DFT results

According to DFT (r2SCAN), In4NP3 (space group R3m) has an average volume per atom of 23.1 Å³/atom.
At the DFT (PBEsol) level, zirconium diselenide (space group Fm-3m) shows a mean Fermi velocity ⟨vF⟩ of 3.396 10⁵ m/s.
According to r²SCAN+D3(BJ), zirconium ditelluride (space group Cmce) has a mass density of 6.006 g/cm3, an avg. NN distance rNN of 2.901 Å, a unit-cell parameter a of 3.995 Å, a unit-cell parameter b of 6.885 Å, a lattice constant c of 13.93 Å and a Zr-site bond length averaged over the 8 nearest neighbours of 3.172 Å. Experiment gives ZrTe2 (P-3m1) a density of 6.38 g/cm³.
According to DFT (PBEsol), AgInSn (space group P3m1) has a near-Fermi-level density of states (DOS, window half-width ≈ 0.2 eV) of 0.426 states/eV per atom and a mean Fermi velocity ⟨vF⟩ of 9.746 10⁵ m/s.
According to revPBE, ordered CuIn0.5Al1.5 (space group Fmm2) (strained +2.25% in shear between [001] and [010]) has a near-Fermi-level density of states (DOS, window half-width ≈ 0.2 eV) of 0.347 states/eV per atom.
At the PBEsol+U level, TaVSe5 (space group I4mm) shows a near-Fermi-level density of states (DOS, window half-width ≈ 0.2 eV) of 0.492 states/eV per atom, a DOS spin polarization near EF of 52.92 % and a largest local magnetic moment (spin contribution) of 1.518 μ_B.
At the DFT (r2SCAN) level, niobium phosphide (space group I4_1md) (+0.8% [110] uniaxial strain) shows an average volume per atom of 16.0 Å³/atom.
According to PBE+D3(BJ), Sb2GaP3 (space group Imm2) has a computed Eg of 0.00 eV.
At the DFT (PBEsol) level, NbTi3O8 (space group P2/m) (biaxially strained by -1% in the (010) plane) shows a distance from titanium to the furthest atom in its first coordination sphere of 1.997 Å and a strain perpendicular to the (010) plane of 0.791 %.
According to DFT (r2SCAN), ordered InSb0.25P0.75 (space group P-43m) has a lowest q = 0 optical phonon frequency ν_opt (minus sign if imaginary) of 56.40 cm-1.
At the DFT (PBEsol) level, TiNbO4 (space group Cmmm) shows a mass density of 5.144 g/cm3, an avg. NN distance rNN of 1.982 Å, a unit-cell parameter a of 6.620 Å, a unit-cell parameter b of 6.754 Å, a lattice constant c of 2.956 Å and a Ti-site bond length averaged over the 6 nearest neighbours of 1.976 Å.
At the GLLB-SC level, an atomically thin sheet of NbWReS6 (ε_biax = +1.2% in plane) shows an electron band mass of 1.13 m0.
At the DFT (PBEsol) level, ordered Ba0.5Sr0.5TiO3 (space group P4/mmm) (constrained to the BaSrHf2O6 lattice) shows a computed lowest direct band-gap energy E_dir of 1.705 eV. Experimentally, Ba0.5Sr0.5TiO3 (alloy, Pm-3m) has a smallest direct gap of 3.96 eV (film, optical transmittance).
At the DFT (PBE) level, Sr2TiSnO6 (space group P4/mmm) (P = 2.5 GPa) shows a computed Eg of 2.98 eV.
According to DFT (PBEsol), RuCo3 (space group C2/m) has a near-Fermi-level density of states (DOS, window half-width ≈ 0.2 eV) of 1.592 states/eV per atom, a mean Fermi velocity ⟨vF⟩ of 2.482 10⁵ m/s, a DOS spin polarization near EF of -22.87 % and a largest local magnetic moment (spin contribution) of 1.604 μ_B.
At the PBE+D3 level, laffittite (AgHgAsS3) (biaxially strained by -0.5% in the (001) plane) shows an electron band mass of 0.56 m0.